Static dielectric constant, by material and method

### α-AlPO4
| source | value | notes |
|---|---|---|
| DFT (PBEsol) | 4.641 | calculated |
| measured | 4.73 | berlinite, single crystal, in the basal plane, unclamped |
| measured | 4.62 | berlinite, single crystal, along c, unclamped |
| measured | 4.48 | single crystal, along c, clamped |

### powellite (CaMoO4)
| source | value | notes |
|---|---|---|
| DFT (PBEsol) | 11.9 | calculated |
| r2SCAN meta-GGA | 10.9 | calculated |
| DFT (PBE) | 12.1 | calculated |
| measured | 10.8 | ceramic, at microwave frequency |
| measured | 10.79 | scheelite, tetragonal, ceramic, microwave dielectric measurement |
| measured | 9.5 | ceramic, microwave, sintered with Y2O3-Li2O aid at 775 C |

### ThO2 (Fm-3m)
| source | value | notes |
|---|---|---|
| HSE06 hybrid DFT | 20.2 | calculated |
| DFT (PBEsol) | 19.76 | calculated |
| r2SCAN meta-GGA | 20.57 | calculated |
| measured | 18.6 | bulk material |
| measured | 18.9 | 298 K |
| measured | 20.4 | 295 K, infrared ellipsometry |

### Aurivillius-phase CaBi2Ta2O9 (Cmc21)
| source | value | notes |
|---|---|---|
| r2SCAN meta-GGA | 60 | calculated |
| measured | 81 | bismuth layer-structured, m=2, ceramic, 298 K |